compound & space group & case & functional & remark & result & experiment \\
\hline
Fe2Al2Si & P-3m1 & - & MACE-MPA-0 (machine-learned potential) & - & bulk modulus B 142 GPa & - \\
Ta2MoS4Se2 & P-6m2 & under biaxial strain of +1.5% in the (0001) plane & LDA & - & mean atomic volume 20 Å^3/atom & - \\
Fe4Co2PdNi & Amm2 & - & EAM (force field) & doubtful: it relaxed to a cell whose proportions differ from the given one's by over 8% & lowest zone-centre optic mode frequency (negative when imaginary) 81.74 cm^-1 & - \\
Pb2FeTaO6 & Pmm2 & - & r2SCAN & not the ground state & formation energy -2.0 eV atom⁻¹ & - \\
C22H14N2O2S & C2/c & - & r²SCAN+D4 & - & calculated band gap 1.8 eV & - \\
Ta5Cr4Mo & P4/mmm & - & HSE06 & without LO-TO splitting & highest Γ-point phonon frequency 301 cm^-1 & - \\
Ta2NbW2Al4 & C2/m & - & r2SCAN & - & formation energy -0.2 eV atom⁻¹ & - \\
FeCoPd & Pnma & - & PBEsol & - & bulk modulus B 199 GPa & - \\
FePd4Ni4 & C2/m & under biaxial strain of -2% in the (100) plane & PBEsol & - & magnetization M 0.8 μ_B/atom & - \\
InAlW2O8 & P-3m1 & - & HSE06 & - & calculated band gap 5.3 eV & - \\
La4SeS3O4 & Cm & under 4 GPa pressure & PBEsol & - & electron effective mass m* 0.51 m_e & - \\
Ga2B5N6P & R3m & under biaxial strain of +2% in the (0001) plane & r2SCAN & - & mean atomic volume 9 Å^3/atom & - \\
VSn2PtSe8 & P3m1 & +1.6% [0001] uniaxial strain, lateral dimensions fixed & HSEsol & - & magnetization M 0.1 μ_B/atom & - \\
Zr4Pt7Ge6 & Im-3m & - & PET-OMat-S (machine-learned potential) & - & Voigt–Reuss–Hill shear modulus 24.09 GPa; VRH-averaged elastic modulus E 68.64 GPa; stiffness matrix element C11 181.0 GPa; stiffness matrix element C12 137.1 GPa; stiffness matrix element C44 25.62 GPa; polycrystalline Poisson's ratio ν (Hill average) 0.425 & - \\
Nb2MoN3 & I4/mmm & - & PET-OMat-S (machine-learned potential) & without LO-TO splitting & highest Γ-point phonon frequency 624 cm^-1 & - \\
RbMoBr6 & R-3m & - & AM05 & - & magnetization M 0.1 μ_B/atom & - \\
pseudobrookite Sc2TiO5 & - & under biaxial strain of +2.4% in the (001) plane & MACE-MPA-0 (machine-learned potential) & - & mean atomic volume 13 Å^3/atom & - \\
CrPt3 & P63/mmc & - & PBEsol & - & magnetization M 0.6 μ_B/atom & Cr0.25Pt0.75 (Pm-3m): saturation moment per atom 0.63 μB (spontaneous magnetization) \\
TaNbPd4 & Cmmm & - & r²SCAN+SOC & - & D(E) averaged from about 0.2 eV below to about 0.2 eV above EF 0.520 states/eV per atom & - \\
K2Fe2AlGaH12 & C2 & under biaxial strain of -1.5% in the (001) plane & r2SCAN & - & cell parameter a 12.29 Å; cell parameter along the b axis 7.328 Å; cell length c 4.314 Å; mass per unit volume 2.705 g/cm^3; average nearest-neighbour interatomic distance 1.694 Å; min. Al–1NN distance 1.776 Å & - \\
Au3VSSe3 & R3m & - & HSE06 & - & stiffness matrix element C33 54.67 GPa; stiffness matrix element C44 18.10 GPa; polycrystalline Poisson's ratio ν (Hill average) 0.295; longitudinal sound velocity vl (polycrystalline) 2.802 km s⁻¹; transverse elastic wave velocity in the polycrystal 1.510 km s⁻¹; Debye temperature from elastic wave velocities 167.1 K & - \\
Sr4CaCu & P4/mmm & - & HSEsol & - & mean atomic volume 42 Å^3/atom & - \\
Zr2V6SiGe3 & C2 & - & r2SCAN & - & magnetization M 0.2 μ_B/atom & - \\
HfOI2 & R3m & under 1.5 GPa pressure & r²SCAN+D3(BJ) & - & E_onset (α = 10 μm⁻¹) 2.962 eV; reflectivity R(λ = 589 nm) 24.39 %; refractive index n (λ = 589 nm) 2.945; Im(ñ) at 589 nm 0.126; refractive index n (λ = 193 nm) 2.090; Im(ñ) at 193 nm 1.343 & - \\